Calculated properties

CaF2-type nickel disilicide (ε_[001] = -2.25%, uniaxial) was studied in vdW-DF, where its density of electronic states g(E) within roughly 0.2 eV on either side of the Fermi level equals 0.310 states/eV per atom, its ⟨vF⟩ equals 7.137 10⁵ m/s, its strain energy Es equals 1.327 meV/atom and its stress along the uniaxial loading direction (positive for tension) equals -1.411 GPa.
MgPbSnSe₃ (No. 156) was studied in LAK, where its average volume per atom equals 27.2 Å^3/atom.
Within PET-OMAD-S (machine-learned potential), LuBS₃ (No. 167) is found to have a bulk modulus B of 63 GPa.
Within GGA-PBEsol, rutile tin dioxide (ε_[001] = +1%, uniaxial) is found to have a strain energy Es of 1.073 meV/atom and a stress along the uniaxial loading direction (positive for tension) of 2.894 GPa.
InBN₂ (No. 115) was studied in PET-OMAD-S (machine-learned potential), where its bulk modulus B equals 213 GPa.
When unstrained Y2C (R-3m) is measured, the volume is 22.71 Å³/atom (diffraction). Y2C (R-3m) (+1.5% biaxial strain in the (0001) plane) was studied in GGA-PBE, where its average volume per atom equals 23.6 Å^3/atom.
Within GGA-PBE, cubic trivanadium silicide is found to have a density of electronic states g(E) within roughly 0.2 eV on either side of the Fermi level of 1.484 states/eV per atom.
BeZnTe2 (P-4m2) was studied in PET-OMAD-S (machine-learned potential), where its transverse elastic wave velocity in the polycrystal equals 2.389 km/s and its Debye temperature from elastic constants equals 270.3 K.
In the lab, unstrained BP (zincblende, F-43m) shows an electron mass of 0.67 m_e (300 K). Within GFN1-xTB (tight binding), wurtzite BP (P63mc) (+2.4% biaxial strain in the (11-20) plane, other dimensions held) is found to have an electron effective mass of 0.19 m₀.
AlGa2P2As (I-4m2) was studied in PBE+D3(BJ) (remark: doubtful), where its electron effective mass equals 0.16 m₀.
IrPtNiAl₃ (No. 99) was studied in GGA-PBEsol, where its formation energy per atom equals -0.84 eV atom⁻¹.
Experimentally, unstrained NbC (Fm-3m) has a volume of 11.16 Å³/atom (diffraction). B1 niobium carbide ((001) in-plane biaxial strain of +0.8%) was studied in r²SCAN, where its average volume per atom equals 11.4 Å^3/atom.
Within PET-OMAD-S (machine-learned potential), tetragonal thallium indium diselenide (No. 140) (remark: without LO-TO splitting) is found to have a highest phonon wavenumber at q = 0 (without LO–TO splitting) of 227 1/cm.
Within WC, ZrTaC₂ (No. 123) (remark: doubtful) is found to have a density of electronic states g(E) within roughly 0.4 eV on either side of the Fermi level of 0.286 states/eV per atom.
TaNb₂ (No. 227) was studied in PET-MAD-S 1.6 (machine-learned potential), where its Voigt–Reuss–Hill shear modulus equals 39.74 GPa, its modulus of elasticity (Hill average) equals 110.3 GPa, its single-crystal elastic constant C11 equals 231.4 GPa, its single-crystal elastic constant C12 equals 130.9 GPa, its single-crystal elastic constant C44 equals 33.95 GPa and its Poisson's ratio νH in the Hill approximation equals 0.388.
ZrNbC₂ (No. 59) (2:2 superlattice) was studied in GGA-PBEsol, where its bulk modulus B equals 277 GPa.
B2 rhodium aluminide (P = 1.5 GPa) was studied in r²SCAN (remark: without LO-TO splitting), where its highest phonon wavenumber at q = 0 (without LO–TO splitting) equals 297 1/cm.
Within GGA-PBEsol, InGaN₂ (No. 160) (ε_[0001] = +3%, uniaxial) is found to have an average volume per atom of 13.6 Å^3/atom.
Within PET-OMat-S (machine-learned potential), B2 ruthenium aluminide (No. 221) (+1.5% [110]/[001] shear strain) is found to have a strain energy Es of 1.225 meV/atom and a shear stress component of 1.893 GPa.
Within r²SCAN, CaMg2Sb2 (P-3m1) is found to have a harmonic mean of the directional hole effective masses of 0.254 m₀.
NiAs-type scandium monotelluride (No. 194) (ε_[0001] = -2.4%, uniaxial) was studied in r²SCAN, where its lowest optical-branch frequency at the BZ center (negative for an imaginary mode) equals 121.7 1/cm.
Within vdW-DF-cx, LiRhAl₂ (No. 225) is found to have a density of electronic states g(E) within roughly 0.2 eV on either side of the Fermi level of 0.370 states/eV per atom and a ⟨vF⟩ of 8.137 10⁵ m/s.
Within GGA-PBEsol, AuIn₂ (No. 225) is found to have a density of electronic states g(E) within roughly 0.2 eV on either side of the Fermi level of 0.349 states/eV per atom, a ⟨vF⟩ of 11.30 10⁵ m/s, an isotropically averaged Drude plasma energy of 7.397 eV and a product of resistivity and electron mean free path, averaged over directions of 11.13 10⁻¹⁶ Ω m².
zinc-blende AlAs (F-43m) (+4.5% uniaxial strain along [001]) was studied in LDA, where its lowest optical-branch frequency at the BZ center (negative for an imaginary mode) equals 352.4 1/cm.
GeSi₃ (No. 156) (ε_[0001] = -1%, uniaxial) was studied in GGA-PBEsol, where its Voigt–Reuss–Hill shear modulus equals 59.05 GPa, its modulus of elasticity (Hill average) equals 145.4 GPa, its single-crystal elastic constant C11 equals 178.9 GPa, its single-crystal elastic constant C12 equals 51.55 GPa and its single-crystal elastic constant C13 equals 36.04 GPa.
As measured, SiC (P63mc) has a shear modulus of 183 GPa (α (mainly 6H), ceramic, pressureless sintered with B, residual graphite, density 3.163 g/cm3, ultrasonic wave speeds), a Young's modulus of 450 GPa (6H, approximate value), a Poisson's ratio of 0.16 (α (mainly 6H), ceramic, pressureless sintered with B, residual graphite, density 3.163 g/cm3, ultrasonic wave speeds) and a Knoop hardness of 2480 kgf/mm², or 24.32 GPa (6H). 6H-silicon carbide (No. 186) was studied in GGA-PBEsol, where its Voigt–Reuss–Hill shear modulus equals 186.5 GPa, its modulus of elasticity (Hill average) equals 436.9 GPa, its energy relative to zinc blende equals -1.18 meV/atom, its Poisson's ratio νH in the Hill approximation equals 0.171 and its HV (empirical estimate) equals 28.16 GPa.
Within GGA-PBEsol, HfTi₃C₄ (No. 123) is found to have a formation energy per atom of -0.90 eV atom⁻¹.
Within r²SCAN, lithium cyanamide (No. 139) ((001) in-plane biaxial strain of +1.5%) is found to have a calculated band gap of 4.02 eV.
SiGe (No. 187) was studied in GGA-PBEsol, where its Debye temperature from elastic constants equals 449.4 K.
In the lab, Nb (Im-3m) shows a band gap of 0 eV (a metal, no gap). niobium (No. 229) was studied in BLYP, where its calculated band gap equals 0.00 eV.
Within GGA-PBEsol, ZrHfC₂ (No. 123) is found to have a calculated density of 9.778 g/cm^3, a ⟨dNN⟩ of 2.319 Å, a lattice parameter along the a axis of 3.280 Å, a c-axis length of 4.637 Å and a mean distance d_avg of the 6 nearest atoms from the Hf site of 2.319 Å.
TiTaC₂ (No. 123) was studied in RPBE, where its density of electronic states g(E) within roughly 0.2 eV on either side of the Fermi level equals 0.292 states/eV per atom and its ⟨vF⟩ equals 7.056 10⁵ m/s.